DFT results

When Sn5Ge4C (R3m) is calculated with GFN1-xTB (tight binding), the Hill-averaged shear modulus GH is 15.14 GPa, the VRH Young's modulus is 42.27 GPa, the elastic stiffness coefficient c11 is 79.82 GPa, the elastic stiffness coefficient c12 is 58.50 GPa, the elastic stiffness coefficient c13 is 54.01 GPa and the elastic stiffness coefficient c33 is 127.1 GPa.
When wurtzite aluminium arsenide is calculated with DFT (LDA), the Hill-averaged shear modulus GH is 39.79 GPa, the VRH Young's modulus is 101.5 GPa, the elastic stiffness coefficient c11 is 134.3 GPa, the elastic stiffness coefficient c12 is 52.84 GPa and the elastic stiffness coefficient c13 is 37.87 GPa. Experimentally, AlAs (F-43m) has a shear modulus of 44 GPa and a Young's modulus of 116 GPa.
We ran MACE-MPA-0 (machine-learned potential) on ordered Hf0.5Ti0.5Se2 (P2_1/m, monoclinic) and found that its Hill-averaged shear modulus GH is 21.78 GPa, its VRH Young's modulus is 56.96 GPa, its Poisson's ratio (Hill) is 0.308, its vL (polycrystal) is 3.415 km s⁻¹, its polycrystalline shear wave velocity is 1.799 km s⁻¹ and its Debye temperature from elastic constants is 212.8 K.
When Ag (metallic silver) (Fm-3m, cubic) is calculated with MACE-MPA-0 (machine-learned potential), the Hill-averaged shear modulus GH is 26.23 GPa, the VRH Young's modulus is 71.14 GPa, the elastic stiffness coefficient c11 is 100.3 GPa, the elastic stiffness coefficient c12 is 73.51 GPa and the elastic stiffness coefficient c44 is 40.98 GPa. Experiment gives it a shear modulus of 28 GPa (approximate), a Young's modulus of 82.7 GPa (isotropic), a C11 of 124 GPa (single crystal, 300 K), a C12 of 89.7 GPa (fcc, single crystal, 298 K) and a C44 of 45.3 GPa (single crystal, 298 K).
We ran SevenNet-0 (machine-learned potential) on AlBNP (P3m1) (on the lattice of AlBNAs) and found that its Hill-averaged shear modulus GH is 45.51 GPa, its VRH Young's modulus is 118.1 GPa, its elastic stiffness coefficient c11 is 165.6 GPa, its elastic stiffness coefficient c12 is 64.62 GPa, its elastic stiffness coefficient c13 is 63.83 GPa and its elastic stiffness coefficient c33 is 157.6 GPa.
We ran DFT-PBEsol on VFe2Si (Fm-3m) (on the lattice of MnFe2Si) (remark: doubtful) and found that its Hill-averaged shear modulus GH is 77.96 GPa, its VRH Young's modulus is 215.0 GPa, its elastic stiffness coefficient c11 is 337.0 GPa and its Poisson's ratio (Hill) is 0.379.
When Ti3Sn3N8 (P-6, hexagonal) is calculated with DFT-PBE, the Hill-averaged shear modulus GH is 31.29 GPa, the VRH Young's modulus is 86.54 GPa, the elastic stiffness coefficient c11 is 147.6 GPa, the elastic stiffness coefficient c12 is 111.1 GPa and the elastic stiffness coefficient c13 is 87.14 GPa.
When CdZnSe2 (P3m1) is calculated with PET-OMAD-S (machine-learned potential), the Hill-averaged shear modulus GH is 19.92 GPa, the VRH Young's modulus is 53.35 GPa, the elastic stiffness coefficient c11 is 80.34 GPa, the elastic stiffness coefficient c12 is 43.21 GPa, the elastic stiffness coefficient c13 is 37.84 GPa and the elastic stiffness coefficient c33 is 101.2 GPa.
When Ti3VWC5 (R3m) is calculated with PET-OMat-S (machine-learned potential), the Hill-averaged shear modulus GH is 179.0 GPa, the VRH Young's modulus is 439.6 GPa, the elastic stiffness coefficient c11 is 505.1 GPa, the elastic stiffness coefficient c12 is 148.2 GPa, the elastic stiffness coefficient c13 is 161.0 GPa and the elastic stiffness coefficient c33 is 473.8 GPa.
We ran MACE-MPA-0 (machine-learned potential) on SrPb3 (Pm-3m, cubic) and found that its Hill-averaged shear modulus GH is 16.30 GPa, its VRH Young's modulus is 41.62 GPa, its elastic stiffness coefficient c11 is 46.97 GPa, its elastic stiffness coefficient c12 is 23.15 GPa, its elastic stiffness coefficient c44 is 20.11 GPa and its Poisson's ratio (Hill) is 0.277.
When InAlO3 (R3m, rhombohedral) is calculated with MACE-MPA-0 (machine-learned potential), the Hill-averaged shear modulus GH is 83.66 GPa, the VRH Young's modulus is 217.0 GPa, the elastic stiffness coefficient c11 is 273.9 GPa, the elastic stiffness coefficient c12 is 142.8 GPa, the elastic stiffness coefficient c13 is 116.7 GPa and the elastic stiffness coefficient c33 is 305.5 GPa.
When Sr2InSbO6 (P4/mmm, tetragonal) is calculated with DFT-PBEsol, the Hill-averaged shear modulus GH is 64.91 GPa, the VRH Young's modulus is 169.1 GPa, the elastic stiffness coefficient c11 is 295.8 GPa, the elastic stiffness coefficient c12 is 79.22 GPa, the elastic stiffness coefficient c13 is 69.39 GPa and the elastic stiffness coefficient c33 is 261.0 GPa.
We ran MACE-MPA-0 (machine-learned potential) on ScNbC2 (P4/mmm, tetragonal) and found that its Hill-averaged shear modulus GH is 156.2 GPa, its VRH Young's modulus is 381.6 GPa, its maximum zone-centre vibrational frequency of the computational cell is 635.9 cm⁻¹, its Poisson's ratio (Hill) is 0.221, its vL (polycrystal) is 8.804 km s⁻¹ and its polycrystalline shear wave velocity is 5.266 km s⁻¹.
When MnTe (manganese monotelluride) (I-4m2, tetragonal) is calculated with DFT-PBEsol, the Hill-averaged shear modulus GH is 9.11 GPa, the VRH Young's modulus is 25.47 GPa, the maximum site-projected spin moment is 4.023 μB, the Poisson's ratio (Hill) is 0.397, the vL (polycrystal) is 3.197 km s⁻¹ and the polycrystalline shear wave velocity is 1.319 km s⁻¹. Measurements on MnTe (F-43m) find a Young's modulus of 34 GPa (film, nanoindentation on the). Measurements on MnTe (NiAs type, P63/mmc) find an ordered moment of 5 μB (for Mn). Measurements on MnTe (hexagonal, P63/mmc) find a longitudinal speed of sound of 3.42 km/s (82 K, in 40 kOe magnetic field) and a transverse speed of sound of 1.73 km/s (321 K, in 40 kOe magnetic field).
We ran PET-OMAD-S (machine-learned potential) on Zn7SSe6 (Imm2, orthorhombic) and found that its Hill-averaged shear modulus GH is 28.96 GPa, its VRH Young's modulus is 75.48 GPa, its Poisson's ratio (Hill) is 0.303, its vL (polycrystal) is 4.433 km s⁻¹, its polycrystalline shear wave velocity is 2.355 km s⁻¹ and its Debye temperature from elastic constants is 280.1 K.
When SnZrO3 (Pm-3m) is calculated with DFT-PBEsol, the Hill-averaged shear modulus GH is 77.99 GPa, the VRH Young's modulus is 203.0 GPa, the elastic stiffness coefficient c11 is 328.4 GPa, the elastic stiffness coefficient c12 is 91.37 GPa and the elastic stiffness coefficient c44 is 58.57 GPa.
When CaGeS2 (R-3m, rhombohedral) is calculated with SevenNet-0 (machine-learned potential), the Hill-averaged shear modulus GH is 32.49 GPa, the VRH Young's modulus is 83.39 GPa, the elastic stiffness coefficient c11 is 115.7 GPa, the elastic stiffness coefficient c12 is 49.62 GPa, the elastic stiffness coefficient c13 is 43.33 GPa and the elastic stiffness coefficient c33 is 83.30 GPa.
When GeSSe (P3m1, trigonal) is calculated with MACE-MPA-0+D3(BJ) (machine-learned potential), the Hill-averaged shear modulus GH is 18.81 GPa, the VRH Young's modulus is 49.35 GPa, the elastic stiffness coefficient c11 is 127.4 GPa, the elastic stiffness coefficient c12 is 53.94 GPa, the elastic stiffness coefficient c13 is 13.73 GPa and the elastic stiffness coefficient c33 is 44.82 GPa.
We ran PET-OMat-S (machine-learned potential) on NbAlC2 (P4/mmm) and found that its Hill-averaged shear modulus GH is 166.7 GPa, its VRH Young's modulus is 406.8 GPa, its elastic stiffness coefficient c11 is 522.4 GPa, its elastic stiffness coefficient c12 is 89.83 GPa, its elastic stiffness coefficient c13 is 132.4 GPa and its elastic stiffness coefficient c33 is 428.7 GPa.
We ran EAM (force field) on FePtNi2 (Pmm2) and found that its Hill-averaged shear modulus GH is 53.35 GPa, its VRH Young's modulus is 145.6 GPa, its Poisson's ratio (Hill) is 0.364, its vL (polycrystal) is 4.385 km s⁻¹, its polycrystalline shear wave velocity is 2.024 km s⁻¹ and its Debye temperature from elastic constants is 298.7 K.
When ZrC (zirconium(IV) carbide) (F-43m, cubic) (in the unit cell of TiC) is calculated with PET-MAD-S 1.6 (machine-learned potential), the Hill-averaged shear modulus GH is 33.64 GPa, the VRH Young's modulus is 97.53 GPa, the elastic stiffness coefficient c11 is 348.0 GPa, the elastic stiffness coefficient c12 is 310.9 GPa and the elastic stiffness coefficient c44 is 50.12 GPa. When unstrained ZrC (Fm-3m) is measured, the shear modulus is 164.5 GPa. When unstrained ZrC (cubic, Fm-3m) is measured, the Young's modulus is 407 GPa (293 K, polycrystal average from single-crystal data).
We ran PET-OMat-S (machine-learned potential) on Ni2AgSn (Fm-3m, cubic) and found that its Hill-averaged shear modulus GH is 26.83 GPa, its VRH Young's modulus is 75.44 GPa, its elastic stiffness coefficient c11 is 139.2 GPa, its elastic stiffness coefficient c12 is 130.5 GPa and its elastic stiffness coefficient c44 is 70.00 GPa.
When half-Heusler titanium cobalt antimonide is calculated with DFT-PBE, the Hill-averaged shear modulus GH is 75.09 GPa, the VRH Young's modulus is 191.4 GPa, the elastic stiffness coefficient c11 is 259.1 GPa, the elastic stiffness coefficient c12 is 82.97 GPa and the elastic stiffness coefficient c44 is 67.50 GPa. When it is measured, the Young's modulus is 196 GPa (half-Heusler, polycrystal, PEM).
We ran PET-OMat-S (machine-learned potential) on HfTi3AlN3 (P-6m2, hexagonal) and found that its Hill-averaged shear modulus GH is 128.2 GPa, its VRH Young's modulus is 312.4 GPa, its elastic stiffness coefficient c11 is 346.1 GPa, its elastic stiffness coefficient c12 is 99.89 GPa, its elastic stiffness coefficient c13 is 105.9 GPa and its elastic stiffness coefficient c33 is 348.1 GPa.